Simulation summary

[DFT-PBEsol] Ca4Cu (space group Cmcm): formation energy = -0.04 eV/atom
[Boltzmann transport at a constant relaxation time (r2SCAN's bands fitted to HSE06's, with spin-orbit coupling)] monoclinic ordered ZnSnSb1.5P0.5 (space group C2, no. 5), temperature: 600, bands: hse06, doping: 19: Seebeck coefficient with 10¹⁹ holes per cm³ at 600 K from the bands alone = 266 μV/K, conductivity mass with 10¹⁹ holes per cm³ at 600 K = 0.30 mₑ, complexity factor with 10¹⁹ holes per cm³ at 600 K = 1.5, peak power factor with holes at 600 K for 10 fs = 15.4 μW/(cm K²), peak power factor with holes at 600 K for 10 fs along the best axis = 17.9 μW/(cm K²), ratio of the best axis's peak power factor with holes at 600 K to the worst axis's at that doping = 1.7
[DFT-r2SCAN] monoclinic Zn2HgTe3 (space group Cc, no. 9): density = 6.46 g/cm³, energy above competing phases = 6 meV/atom, cohesive energy = 2.14 eV/atom
[DFT-r2SCAN] Ga2Sb2Te5 (space group P-3m1): ratio of the second-greatest to the greatest of the three principal plasma energies = 1, share of sunlight that a flat surface absorbs = 35 %, transmittance of daylight through a film 10 nm thick = 13 %, plasmonic quality −ε1/ε2 at 633 nm = 0.19, reflectance at 633 nm = 64 %, contrast of the reflectance between polarisations at 633 nm = 7 points
[DFT-r2SCAN] triclinic AlKSi3O8 (space group P-1, no. 2), (100) slab: surface energy = 1.09 J/m2
[DFT-r2SCAN] β-pentalithium aluminate: lattice thermal conductivity along a at 300 K by the Boltzmann equation in r2SCAN = 10.35 W/(m K), lattice thermal conductivity along b at 300 K by the Boltzmann equation in r2SCAN = 7.68 W/(m K), lattice thermal conductivity along c at 300 K by the Boltzmann equation in r2SCAN = 9.09 W/(m K), free path beyond which half of the heat is carried at 300 K by the Boltzmann equation in r2SCAN = 25.1 nm, mean lattice thermal conductivity with one isotope of each element at 300 K by the Boltzmann equation in r2SCAN = 9.13 W/(m K), share of the heat-carrying phonons' scattering that is by four-phonon collisions at 300 K by the Boltzmann equation in r2SCAN = 5.0 %
[derived from AMSET without the carriers' screening of phonons (r2SCAN's bands fitted to HSE06's, with spin-orbit coupling), and from the phonons' Boltzmann equation (r2SCAN+rVV10)] trigonal In2Bi4Se9 (space group P-3c1, no. 165): peak figure of merit with holes at 600 K for the lattice scaled from 300 K = 0.315
[isotropic Eliashberg theory in r2SCAN] alpha2-trititanium aluminide: superconducting temperature by isotropic Eliashberg theory in r2SCAN, with any correction for spin-orbit coupling = 0.0 K
[DFT-r2SCAN] rhombohedral ScLiS2 (space group R-3m, no. 166): lattice thermal conductivity in its best direction at 300 K by the Boltzmann equation in r2SCAN = 6.82 W/(m K), rise in the lattice thermal conductivity in r2SCAN at 300 K with one isotope of each element = 0.48 %
[r2SCAN+U, with HSE06's ε∞] tetragonal Ta2Mn3O8 (space group I41/a, no. 88): static dielectric constant = 65.5
[r2SCAN+rVV10] Co13Pt3 (space group P-6m2): volume = 11.6 Å³/atom
[DFT-r2SCAN] orthorhombic Mn2LuO5 (space group Pbam, no. 55), (211) slab: surface energy = 1.37 J/m2
[DFT-r2SCAN] orthorhombic ordered Sc3.5In1.5N (space group Cmmm, no. 65), (010) slab: surface energy = 0.82 J/m2
[DFT-r2SCAN] orthorhombic Sn3PbO8 (space group Immm, no. 71), (001) slab: surface energy = 1.20 J/m2
[r2SCAN+rVV10] orthorhombic ordered Mg0.75Zn0.25O (space group Pmn21, no. 31): shear modulus = 47 GPa, Young's modulus = 125 GPa
[r2SCAN+rVV10] orthorhombic Sn2Hf5 (space group Cmcm, no. 63): formation energy = -0.32 eV/atom
[r2SCAN+rVV10] triclinic Ga5GeAs3Te (space group P1, no. 1): volume = 23.9 Å³/atom
[r2SCANh] monoclinic Mo2Zn3O9 (space group P21/m, no. 11): static dielectric constant = 8.7
[HSEsol] Cd3ZnTe4 (space group P-43m): computed band gap = 1.64 eV
[DFT-HSE06] tetragonal digallium pentatelluride (space group I4/m, no. 87): computed band gap = 1.52 eV [measured: Ga2Te5 (I4/m): smallest direct gap 1.36 eV (film, optical absorption corrected for scattering)]
[r2SCAN+rVV10] orthorhombic In2Ca3As4 (space group Pnnm, no. 58): magnetic moment = 0.00 μB/atom
[DFT-r2SCAN] Sc2Zr3N4 (space group C2/m): formation energy = -1.83 eV/atom
[DFT-r2SCAN] 1T-platinum diselenide, wavelength: 633, thickness: 10: share of sunlight that a flat surface absorbs = 49 %, transmittance of daylight through a film 10 nm thick = 23 %, width of the hyperbolic range of photon energy = 0.00 eV, contrast of the reflectance between polarisations at 633 nm = 16 points
[derived from AMSET without the carriers' screening of phonons (r2SCAN's bands fitted to HSE06's, with spin-orbit coupling), and from the phonons' Boltzmann equation (r2SCAN)] CaFe2O4-type La2BaO4: peak figure of merit with electrons at 900 K for the lattice scaled from 300 K = 0.175